Computed values

cubic perovskite yttrium orthoaluminate | SevenNet-l3i5 (machine-learned potential) | longitudinal speed of sound in a polycrystal 8.285 km/s | transverse speed of sound in a polycrystal 4.819 km/s | elastic Debye temperature 731.9 K; vs measured: YAlO3 (Pnma): longitudinal speed of sound 8.13 km/s (at room temperature, from the elastic moduli and density); YAlO3 (perovskite structure, Pnma): transverse speed of sound 4.57 km/s (polycrystal)